WTaC$_{2}$ (R$\bar{3}$m) (+3.6% uniaxial strain along [0001]) was studied in DFT (PBE), where its lattice constant a equals 3.103 Å, its lattice constant c equals 15.86 Å, its density equals 14.65 g/cm³, its mean distance to the nearest neighbour equals 2.220 Å, its shortest distance from Ta to its first shell of neighbours equals 2.238 Å and its longest distance from Ta to its first shell of neighbours equals 2.238 Å.
CoNi2Si6 (Immm) (-2% uniaxial strain along [010]) was studied in r2SCAN meta-GGA, where its lattice constant a equals 3.808 Å, its lattice constant b equals 5.227 Å, its lattice constant c equals 11.43 Å, its density equals 5.035 g/cm³, its mean distance to the nearest neighbour equals 2.298 Å and its shortest distance from Co to its first shell of neighbours equals 2.289 Å.
AuCsBr2Cl (Cm) (+2% biaxial strain parallel to (100)) was studied in DFT (PBEsol), where its lattice constant a equals 10.66 Å, its lattice constant b equals 10.95 Å, its lattice constant c equals 7.853 Å, its density equals 5.364 g/cm³, its mean distance to the nearest neighbour equals 2.686 Å and its shortest distance from Cs to its first shell of neighbours equals 3.761 Å.
MoTaSe$_{3}$Te (P3m1) (-1% uniaxial strain along [1-100]) was studied in rev-vdW-DF2, where its lattice constant a equals 3.408 Å, its lattice constant c equals 13.25 Å, its density equals 7.942 g/cm³, its mean distance to the nearest neighbour equals 2.600 Å, its shortest distance from Se to its first shell of neighbours equals 2.558 Å and its longest distance from Se to its first shell of neighbours equals 2.582 Å.
dihafnium nitride (P4$_{2}$/mnm) (+2% uniaxial strain along [001]) was studied in DFT (PBE), where its lattice constant a equals 5.320 Å, its lattice constant c equals 3.319 Å, its density equals 13.11 g/cm³, its mean distance to the nearest neighbour equals 2.221 Å, its shortest distance from N to its first shell of neighbours equals 2.221 Å and its longest distance from N to its first shell of neighbours equals 2.265 Å.
Within DFT (PBE), an atomically thin sheet of InBiSe$_{3}$ is found to have a lattice constant a of 4.081 Å, a lattice constant b of 7.110 Å, a mean distance to the nearest neighbour of 2.793 Å, a height between the outermost atoms of 6.802 Å, a shortest distance from Se to its first shell of neighbours of 2.734 Å and a longest distance from Se to its first shell of neighbours of 3.144 Å.
NiPdSi$_{2}$ (P2$_{1}$) was studied in DFT (PBE), where its lattice constant a equals 4.532 Å, its lattice constant b equals 4.919 Å, its lattice constant c equals 4.700 Å, its density equals 7.021 g/cm³, its mean distance to the nearest neighbour equals 2.425 Å and its β of the conventional cell equals 92.37 °.
Within PBE+U, Rb2MnSe2O6 (R-3m) is found to have a lattice constant a of 5.761 Å and a lattice constant c of 19.93 Å.
lanthanum lutetium oxide (P3m1) (-1.6% biaxial strain in the (0001) plane) was studied in DFT (PBE), where its lattice constant a equals 3.704 Å, its lattice constant c equals 6.100 Å, its density equals 8.292 g/cm³, its longest distance from Lu to its first shell of neighbours equals 2.170 Å and its strain normal to the (0001) plane equals 1.734 %.
As measured, Rh (Fm-3m) at ambient pressure has a density of 12.41 g/cm³ (wrought metal). As measured, Rh (fcc, Fm-3m) at ambient pressure has a = 3.82 Å. rhodium (at 5 GPa) was studied in r2SCAN meta-GGA, where its lattice constant a equals 3.783 Å, its density equals 12.63 g/cm³, its mean distance to the nearest neighbour equals 2.675 Å, its shortest distance from Rh to its first shell of neighbours equals 2.675 Å, its longest distance from Rh to its first shell of neighbours equals 2.675 Å and its change in volume equals -1.693 %.
Within DFT (PBE), ZnMnMgN$_{3}$ (Cc) (no spin) is found to have a lattice constant a of 9.694 Å, a lattice constant b of 5.608 Å, a lattice constant c of 5.155 Å, a density of 4.424 g/cm³ and a mean distance to the nearest neighbour of 1.855 Å.
In experiments on IrMo (Pmma), a = 4.429, b = 2.752, c = 4.804 Å (polycrystal, X-ray powder diffraction, on the paper's own axes). B19 IrMo was studied in r2SCAN meta-GGA, where its lattice constant a equals 4.437 Å, its lattice constant b equals 2.762 Å, its lattice constant c equals 4.828 Å, its density equals 16.18 g/cm³, its mean distance to the nearest neighbour equals 2.717 Å and its shortest distance from Mo to its first shell of neighbours equals 2.717 Å.
Within r2SCAN meta-GGA, Lu$_{2}$YLaO$_{6}$ (Pm) (-1% uniaxial strain along [100]) is found to have a lattice constant a of 5.804 Å, a lattice constant b of 3.648 Å, a lattice constant c of 6.545 Å, a density of 8.074 g/cm³, a mean distance to the nearest neighbour of 2.241 Å and a shortest distance from Lu to its first shell of neighbours of 2.118 Å.
Pt$_{10}$SrBa (P6/mmm) (-2% biaxial strain in the (0001) plane) was studied in DFT (PBE), where its lattice constant a equals 5.427 Å, its lattice constant c equals 8.902 Å, its density equals 15.91 g/cm³, its mean distance to the nearest neighbour equals 2.786 Å, its shortest distance from Ba to its first shell of neighbours equals 3.133 Å and its longest distance from Ba to its first shell of neighbours equals 3.516 Å.
Experiment gives unstrained ZrOS (cubic, P213) a density of 4.87 g/cm³. tetragonal zirconium oxysulfide (+3% uniaxial strain along [110]) was studied in DFT (PBEsol), where its lattice constant a equals 3.612 Å, its lattice constant c equals 6.274 Å, its density equals 5.654 g/cm³, its mean distance to the nearest neighbour equals 2.357 Å, its shortest distance from S to its first shell of neighbours equals 2.700 Å and its longest distance from S to its first shell of neighbours equals 3.046 Å.
AlGa$_{3}$PAs$_{3}$ (Amm2) (-0.8% uniaxial strain along [010]) was studied in DFT (PBE), where its lattice constant a equals 4.023 Å, its lattice constant b equals 7.975 Å, its lattice constant c equals 11.39 Å, its density equals 4.469 g/cm³, its mean distance to the nearest neighbour equals 2.432 Å and its shortest distance from Al to its first shell of neighbours equals 2.450 Å.
Zn$_{4}$S$_{3}$Se (P3m1) (+2% uniaxial strain along [0001]) was studied in DFT-LDA, where its lattice constant a equals 3.768 Å, its lattice constant c equals 12.66 Å, its density equals 4.657 g/cm³, its mean distance to the nearest neighbour equals 2.317 Å, its shortest distance from Se to its first shell of neighbours equals 2.374 Å and its longest distance from Se to its first shell of neighbours equals 2.432 Å.
Within PBE+D3(BJ), GaTlSeTe (P$\bar{6}$m2) is found to have a lattice constant a of 4.126 Å, a lattice constant c of 16.39 Å, a density of 6.610 g/cm³, a mean distance to the nearest neighbour of 2.650 Å, a shortest distance from Tl to its first shell of neighbours of 2.727 Å and a longest distance from Tl to its first shell of neighbours of 2.856 Å.
Within DFT (PBEsol), RuZrSr$_{2}$O$_{6}$ (I4/m) (at 1.5 GPa) is found to have a lattice constant a of 5.618 Å, a lattice constant c of 8.058 Å, a density of 6.054 g/cm³ and a mean distance to the nearest neighbour of 2.105 Å.
Bi2Sb2S3Te3 (Cm) (-1.5% uniaxial strain along [010]) was studied in PBE+D3(BJ), where its lattice constant a equals 19.51 Å, its lattice constant b equals 4.079 Å, its lattice constant c equals 7.195 Å, its density equals 6.647 g/cm³, its mean distance to the nearest neighbour equals 2.822 Å and its shortest distance from Bi to its first shell of neighbours equals 2.733 Å.
Within DFT (PBE), VScC$_{2}$ (R$\bar{3}$m) (-0.75% biaxial strain in the (0001) plane) is found to have a lattice constant a of 3.051 Å, a lattice constant c of 15.50 Å, a density of 4.783 g/cm³, a mean distance to the nearest neighbour of 2.146 Å, a shortest distance from V to its first shell of neighbours of 2.106 Å and a longest distance from V to its first shell of neighbours of 2.106 Å.
Experimentally, Zn2Ta (P63/mmc) has a = 5.07, c = 8.21 Å (MgZn2 type (C14)). Within DFT (PBE), Zn$_{2}$Ta (P6$_{3}$/mmc) is found to have a lattice constant a of 5.060 Å, a lattice constant c of 8.105 Å, a density of 11.52 g/cm³, a mean distance to the nearest neighbour of 2.617 Å, a shortest distance from Ta to its first shell of neighbours of 2.927 Å and a longest distance from Ta to its first shell of neighbours of 3.125 Å.
AlScLa$_{2}$O$_{6}$ (P4/mmm) was studied in DFT (PBE), where its lattice constant a equals 3.974 Å, its lattice constant c equals 7.807 Å, its density equals 6.004 g/cm³ and its mean distance to the nearest neighbour equals 2.089 Å.
SnZrSr$_{2}$O$_{6}$ (I4/m) (+0.75% biaxial strain in the (001) plane) was studied in r2SCAN meta-GGA, where its lattice constant a equals 5.786 Å, its lattice constant c equals 8.240 Å, its density equals 5.793 g/cm³, its mean distance to the nearest neighbour equals 2.177 Å, its shortest distance from O to its first shell of neighbours equals 2.048 Å and its longest distance from O to its first shell of neighbours equals 2.097 Å.